DFT results

* perovskite ZrBaS3: B3LYP calculated band gap 2.28 eV; vs measured: band gap 1.96 eV (orthorhombic perovskite, single crystal, 80 K, photoluminescence)
* monoclinic WNiO4: PBE formation energy -1.67 eV/atom; vs measured: formation enthalpy -1128 kJ/mol (298 K)
* alpha-Al2O3 (#167): HSE06 lattice constant a 4.753 Å, lattice constant c 12.977 Å; vs measured: a = 4.76, c = 12.99 Å (corundum, room temperature or extrapolated to static limit)
* cubic perovskite TiSrO3: RPBE bulk modulus 157 GPa; vs measured: bulk modulus 173.3 GPa (cubic perovskite)
* A15 V3Ge: PBE+D3 lattice constant a 4.697 Å; vs measured: a = 4.769 Å (beta-W type (A15), X-ray diffraction)
* beta-FeNaO2: r2SCANh (remark: in its own antiferromagnetic order) net magnetic moment 0.00 μB/atom; vs measured: FeNaO2 (R-3m): saturation moment per atom 1.25 μB (in a saturating field, pulsed-field magnetization to 25 T)
* Cr5Si3 (I4/mcm): revTPSS formation energy -0.37 eV/atom; vs measured: formation enthalpy -270 kJ/mol
* NaCl-type NaBr: PBE0 lattice constant a 5.989 Å; vs measured: a = 5.95 Å (rock salt, X-ray diffraction)
* Na2Be4B4O11 (#1): BLYP lattice constant a 8.943 Å, lattice constant b 13.026 Å, lattice constant c 15.450 Å, cell angle α 89.98 degrees, cell angle β 89.97 degrees, cell angle γ 69.87 degrees
* Sr(NO3)2 (Pa-3): r²SCAN electronic permittivity 2.47; vs measured: electronic permittivity 2.46
* CuAs2O4 (#135): r2SCAN+rVV10 calculated band gap 1.62 eV
* bismuthinite (Bi2S3) (Pnma), on the r2SCAN+rVV10 structure: HSE06 calculated band gap 2.00 eV; vs measured: band gap 1.3 eV (orthorhombic)